Calculated properties

DFT-PBE predicts that SnGeSi in Cm (+2.4% biaxial strain in the (100) plane) has a volume of 27.2 Å³/atom.
DFT-PBE gives RuMnPtNi in Pmmm a volume of 13.3 Å³/atom.
PET-OMat-S (machine-learned potential) gives Hf2Zr2C3N in R-3m (+1.6% biaxial strain in the (10-10) plane) an energy relative to the unstrained cell of 9.686 meV/atom and a mean in-plane stress, positive in tension of 7.517 GPa.
PBE0 gives ordered Sc0.8In0.2N in R-3m a computed smallest direct gap of 3.269 eV.
r2SCAN+D3(BJ) gives Na2S3 in Cmc21 (remark: doubtful: it includes the strain energy of another functional's geometry) a formation energy of -0.90 eV/atom. Measurements on Na2S3 (phase not stated) find a formation enthalpy of -103.4 kcal/mol (298 K).
DFT-PBEsol predicts that ordered Na0.5Li0.5NbO3 in R3 (+1.5% biaxial strain in the (11-20) plane) has a computed smallest direct gap of 3.048 eV.
DFT (LDA) predicts that KLaO2 in R-3m (+1.2% biaxial strain in the (10-10) plane) has a computed smallest direct gap of 3.563 eV.
DFT-PBEsol gives antifluorite Be2C an electron effective mass of 0.30 m_e.
DFT-PBEsol gives Rh5Ga2As in Pbam a density of states within about 0.4 eV of the Fermi level of 0.542 states/eV per atom.
TPSS predicts that Mg4Ta2S9 in P-3c1 has an electron effective mass of 0.54 m_e.
PET-OMat-S (machine-learned potential) gives ordered In0.25Ga0.75Sb in I-42m (Fmm2 order) a volume of 31.6 Å³/atom.
MACE-MPA-0 (machine-learned potential) predicts that CaLaTi2O6 in Fm-3m has a longitudinal speed of sound in a polycrystal of 7.972 km/s, a transverse speed of sound in a polycrystal of 4.302 km/s and an elastic Debye temperature of 622.8 K.
PBE+D3 predicts that ordered In0.5Ga0.5P in P3m1 (remark: doubtful: it includes the strain energy of another functional's geometry) has a formation energy of -0.31 eV/atom.
GFN1-xTB (tight binding) predicts that TiN has a bulk modulus of 237 GPa. In the lab, it shows a bulk modulus of 325 GPa (cubic).
DFT-PBEsol gives full-Heusler MnCo2Ge (remark: doubtful) a density of states within about 0.2 eV of the Fermi level of 0.314 states/eV per atom, a mean Fermi velocity of 5.157 10⁵ m/s and a largest spin moment on one atom of 2.995 μB. Experiment gives MnCo2Ge (Fm-3m) an ordered moment of 3.6 μB (L21, for Mn).
PET-MAD-S 1.6 (machine-learned potential) predicts that WC-type NbN in P-6m2 (-1% uniaxial strain along [0001]) has a volume of 10.9 Å³/atom. Experiment gives unstrained NbN (P-6m2) a volume of 10.44 Å³/atom (diffraction).